First-principles data

crystal; symmetry; case; expt.; theory; remark; result
1T-SnSe2; P-3m1, #164; gold replacing tin (Au_Sn), 1 in 9; SnSe2 (P-3m1): band gap = 1.0 eV (n-type); HSE06; doubtful: the cells may differ in a second way, such as a distortion that only some of them made, so their differences needn't come from the stated change; "computed widest gap near the Fermi level 1.100 eV; computed gap between filled and empty levels 0.000 eV"
monoclinic K2TeBr6; P21/c, #14; iodine replacing bromine (I_Br) (site 2 of 3), 1 in 24; undoped K2TeBr6 (P21/c): optical gap = 2.17 eV (optical); HSE06; -; "computed widest gap near the Fermi level 3.006 eV; computed gap between filled and empty levels 3.006 eV"
rhombohedral ordered Sn0.25Ge0.75Se0.75Te0.25; R3m, #160; gallium replacing tin (Ga_Sn), 1 in 4; -; HSE06; -; "computed widest gap near the Fermi level 0.321 eV; computed gap between filled and empty levels 0.000 eV"
orthorhombic SrGa2Se2Te2; Cccm, #66; iodine replacing selenium (I_Se), 1 in 8; -; HSE06; -; "computed widest gap near the Fermi level 1.637 eV; computed gap between filled and empty levels 0.000 eV"
rhombohedral AgNCO; R-3, #148; cobalt replacing silver (Co_Ag), 8.33% Co; -; DD-RSH-CAM; -; "computed widest gap near the Fermi level 3.462 eV; computed gap between filled and empty levels 3.462 eV; net spin moment of the cell 2 μB; largest spin moment on one atom 2.247 μB"
rhombohedral Ge13Si; R3, #146; -; -; HSE06; -; "computed widest gap near the Fermi level 0.833 eV; computed gap between filled and empty levels 0.833 eV"
tetragonal BeCu2Br4; I-42m, #121; -; -; DD-PBE0; -; "computed widest gap near the Fermi level 4.341 eV; computed gap between filled and empty levels 4.341 eV"
triclinic PbSnS2; P-1, #2; neutral sulfur antisite on the tin site (S_Sn), 32-atom cell; undoped PbSnS2 (Pnma): optical gap = 1.05 eV; sX-LDA; doubtful: the cells may differ in a second way, such as a distortion that only some of them made, so their differences needn't come from the stated change; "computed widest gap near the Fermi level 0.326 eV; computed gap between filled and empty levels 0.326 eV"